First-principles data

Compound  Space group  Case  lab value  Theory  Remark  Result
CuAlCl4  Cmmm  -  CuAlCl4 (Pna21): volume = 25.06 Å³/atom (293 K, diffraction)  LDA  -  V/N 19.1 Å³ per atom
rhombohedral ReCuPt4Ga2  R-3m, #166  -  -  PET-OMat-S (machine-learned potential)  -  lowest zone-center optical phonon frequency (negative if imaginary) 37.66 cm⁻¹
monoclinic HfZrTi2Si8  Cm, #8  (001) biaxial strain, ε = +0.5%  -  PBE  -  V/N 15.6 Å³ per atom
orthorhombic Cr4Ru3CoPb4  Imm2, #44  -  -  PBE  -  a 8.587 Å; b 8.627 Å; unit-cell edge length c 12.28 Å
trigonal InAl2P3  P3m1, #156  (0001) biaxial strain, ε = -1.2%  -  GFN1-xTB (tight binding)  -  energy difference ΔE with respect to the unstrained lattice 2.910 meV atom⁻¹; average in-plane stress (σxx + σyy)/2 (tensile > 0) -1.704 GPa
B11 ZrAg  -  -  -  PBEsol  -  near-Fermi-level density of states (DOS, window half-width ≈ 0.2 eV) 0.559 states/eV per atom; average Fermi velocity 4.956 10⁵ m/s
trigonal InGaAl2N4  P3m1, #156  -  -  PBE  -  conduction-band effective mass 0.24 mₑ
Ti5Al2C3 MAX phase  -  -  -  revTPSS  -  V/N 13.0 Å³ per atom
NbSeS  -  atomically thin sheet  -  GFN1-xTB (tight binding)  -  near-Fermi-level density of states (DOS, window half-width ≈ 0.2 eV) 1.536 states/eV per atom; average in-plane Young's modulus of the sheet 38.35 N/m
stannite Ag2ZnSiS4  -  -  Ag2ZnSiS4 (Pc): optical gap = 3.28 eV (at an unstated temperature, by diffuse reflectance spectroscopy)  r²SCAN  -  calculated band-gap energy 1.66 eV
W  Im-3m  -  -  PBEsol  -  near-Fermi-level density of states (DOS, window half-width ≈ 0.2 eV) 0.457 states/eV per atom; average Fermi velocity 7.890 10⁵ m/s
monoclinic Ti2MoIrSi4  Pm, #6  (001) biaxial strain, ε = -3%  -  PET-MAD-S 1.6 (machine-learned potential)  -  V/N 14.0 Å³ per atom
trigonal Sr3SnTi2O9  P-3m1, #164  -  -  LDA  -  hole effective mass mh* harmonically averaged over directions 1.076 mₑ
tetragonal RuFeAl2  P4/mmm, #123  -  -  SevenNet-0 (machine-learned potential)  -  lowest zone-center optical phonon frequency (negative if imaginary) 137.5 cm⁻¹
trigonal HfVTiN3  P-3m1, #164  P-3m1-type order, 0% pairs of dissimilar atoms  -  PBEsol  -  theoretical density 9.092 g/cc; average nearest-neighbor distance 2.119 Å; a 3.031 Å; unit-cell edge length c 14.66 Å
hexagonal YAg2  P6/mmm, #191  in the YGa2 lattice  -  WC  -  calculated band-gap energy 0.00 eV
monoclinic Y2ScInN4  C2/m, #12  (100) biaxial strain, ε = -1%  -  LDA  -  energy difference ΔE with respect to the unstrained lattice 3.364 meV atom⁻¹; average in-plane stress (σxx + σyy)/2 (tensile > 0) -4.283 GPa
tetragonal LiInO2  P4/mmm, #123  P = 20 GPa  -  r2SCAN+D3(BJ)  -  near-Fermi-level density of states (DOS, window half-width ≈ 0.2 eV) 0.019 states/eV per atom
rhombohedral K4AsF  R-3m, #166  -  -  PET-MAD-S 1.6 (machine-learned potential)  -  Hill-averaged shear modulus GH 6.68 GPa; Young's modulus (Voigt–Reuss–Hill average) 17.94 GPa; elastic tensor component C11 25.15 GPa; elastic tensor component C12 17.35 GPa; elastic tensor component C13 11.70 GPa; elastic tensor component C33 40.94 GPa
hexagonal ordered W0.75Mo0.25Se2  P-6m2, #187  -  -  HSE06@PBE  -  calculated band-gap energy 1.22 eV
orthorhombic Sr2TiPbO6  Amm2, #38  -  -  PBEsol  -  calculated band-gap energy 0.92 eV
GaTe  -  atomically thin sheet  -  SCAN  -  lowest zone-center optical phonon frequency (negative if imaginary) 43.32 cm⁻¹
monoclinic CuP2  P21/c, #14  -  -  HSE06  -  calculated minimum vertical band gap 1.571 eV
trigonal C5Si7  P3m1, #156  P = 4.5 GPa  -  r2SCAN+D3(BJ)  doubtful: the k-mesh, or the interpolation on it, may be too coarse  near-Fermi-level density of states (DOS, window half-width ≈ 0.4 eV) 0.191 states/eV per atom
cubic TiAl2  Fm-3m, #225  -  -  PBE  -  formation enthalpy 0.24 eV atom⁻¹
rhombohedral LaSbTi2O6  R3, #146  -  -  PBEsol  doubtful  near-Fermi-level density of states (DOS, window half-width ≈ 0.2 eV) 0.424 states/eV per atom; highest spin moment of any atom 0.000 Bohr magnetons
ScGaO3  P63/mmc  -  -  LDA  -  calculated minimum vertical band gap 2.983 eV
half-Heusler YPdSb  F-43m, #216  -  -  PBEsol  -  V/N 23.0 Å³ per atom
tetragonal SrCaSn2O6  P4/mmm, #123  -  -  revTPSS  -  calculated band-gap energy 1.89 eV
monoclinic In2GaSb3  Cc, #9  (010) biaxial strain, ε = -0.5%  -  PET-OMat-S+D3(BJ) (machine-learned potential)  -  V/N 32.6 Å³ per atom
hexagonal Cd2Na  P63/mmc, #194  P = 6 GPa  -  PBEsol  -  near-Fermi-level density of states (DOS, window half-width ≈ 0.2 eV) 0.292 states/eV per atom
orthorhombic Pb2ZrSnO6  Amm2, #38  -  -  PET-OMAD-S+D3(BJ) (machine-learned potential)  -  V/N 13.8 Å³ per atom